Computed values

formula	symmetry	system	method	remark	result	experiment
cubic Ge6SiO8	F-43m, #216	-	r²SCAN	-	V/N 16.1 Å³/atom	-
tetragonal NbO2	I41/amd, #141	-	r²SCAN	-	B0 201 GPa	NbO2 (distorted rutile (alpha), I41/a): bulk modulus = 230 GPa (powder, equation of state from x-ray diffraction)
Zr2SbN2	P-3m1	-	r²SCAN	-	B0 134 GPa	-
trigonal Nb3CuC2S2(10-12) surface	P3m1, #156	-	r²SCAN	-	specific surface energy 1.38 J/m^2	-
triclinic Ca2Cu6Pt7AuO24	P-1, #2	-	r²SCAN+U	-	E_form -0.96 eV atom⁻¹	-
BaSrV4N8	P-31m	-	derived from HSE06, and from the study of doping limits (r²SCAN, against HSE06's band edges)	-	energy difference between the n-type and p-type doping limits 2.03 eV	-
orthorhombic Li5InTe3	Cmcm, #63	-	r²SCAN+rVV10	-	crystallographic density Dx 3.85 g/cc; energy relative to competing phases 38 meV per atom; cohesive energy Ec 3.02 eV atom⁻¹	-
tetragonal CsBaBiTeO6	P4/nmm, #129	-	r²SCAN	-	crystallographic density Dx 7.22 g/cc; cohesive energy Ec 4.23 eV atom⁻¹	-
triclinic NbWO4	P-1, #2	-	r²SCAN	-	crystallographic density Dx 8.25 g/cc; energy relative to competing phases 64 meV per atom; cohesive energy Ec 6.71 eV atom⁻¹; total DOS at the Fermi energy 0.37 per eV per atom	-
keithconnite (Pd20Te7)	-	(0001) surface plane	r²SCAN	-	WF 4.66 eV	-
monoclinic RbScAl4CTeSe5	Cm, #8	B replacing C (B_C)	r²SCAN, against HSE06's band edges	-	acceptor level above the VBM 0.40 eV; deepest defect level measured from the nearest band edge 0.40 eV	-
Ta2V4O15	P4/n	-	r²SCAN	-	B0 44 GPa	-
Zn2PBr	Pna21	-	HSE06	-	calculated Eg 2.80 eV	-
cubic Mg4As2Se	Fd-3m, #227	-	HSE06	-	calculated Eg 1.17 eV	-
monoclinic Ba20Ca20Mg18Al3P39	Cm, #8	-	LAK	-	net spin moment 0.00 μB/atom	-
hexagonal NiCuGe	P63/mmc, #194	-	r²SCAN	-	E_form -0.10 eV atom⁻¹	-
orthorhombic Zr4CAs	Cmc21, #36	-	r²SCAN	-	V/N 18.8 Å³/atom	-
hexagonal Ti2V2GaC3	P63/mmc, #194	-	r²SCAN	-	E_form -0.80 eV atom⁻¹	-
rhombohedral Na2Sr4CuZn3AlSi5(0001) surface	R3m, #160	-	r²SCAN+rVV10	-	specific surface energy 0.25 J/m^2	-
orthorhombic V2IrB2	Pnnm, #58	-	r²SCAN	-	net spin moment 0.00 μB/atom	-
rhombohedral HgIn4As4Se(11-20) surface	R3m, #160	-	r²SCAN+rVV10	-	specific surface energy 0.61 J/m^2	-
triclinic Sr2MnGe3(PO4)6	P1, #1	-	r²SCANh	-	E_form -2.44 eV atom⁻¹	-
hexagonal Ba3FeN3	P63/m, #176	-	r²SCAN	-	maximum on-site magnetic moment 1.56 μB; saturation magnetic polarisation Js 0.00 T; E(lowest non-FM order) − E(FM) -53 meV per magnetic atom	-
Hf6Ta19C21N6	P-31m	-	r²SCAN	-	E_form -0.88 eV atom⁻¹	-
cubic LiPtAl2	Fm-3m, #225	-	r²SCAN	-	calculated Eg 0.00 eV	-
SrAg2O2	I41/amd	-	r²SCAN	-	shear modulus μ 21 GPa; elastic modulus (E) 58 GPa	-
monoclinic TlCdB5O10(1 1 -1) surface	P21/c, #14	-	r²SCAN	-	VBM depth below vacuum 6.10 eV	-
NaBiTe2	Fd-3m	(100) surface	r²SCAN+rVV10	-	specific surface energy 0.34 J/m^2	-
rhombohedral LaAlO3	-	ion: H, by: interstitial, directions: 1	r²SCAN (on a learned potential's structures, which DFT didn't relax again where its forces were small, with any size correction from that potential's own relaxations)	-	diffusion barrier of interstitial hydrogen along the most favourable path 0.25 eV	-
half-Heusler LiZnAs	F-43m, #216	-	r²SCAN+rVV10	-	calculated smallest direct gap 1.25 eV	band gap = 1.5 eV (direct)
monazite TbPO4	-	-	G0W0 from r²SCAN	4f levels left out	one-shot GW band gap 9.28 eV	-
PbGe2O5	P21/c	-	HSE06	-	net spin moment 0.00 μB/atom	-